First-principles data

| formula | symmetry | theory | calculated E_gap [eV] | measured |
|---|---|---|---|---|
| CaTiO3 | Amm2, orthorhombic | GW (G0W0 from PBE) | 3.99 | CaTiO3 (orthorhombic perovskite, Pnma): band gap 3.5 eV |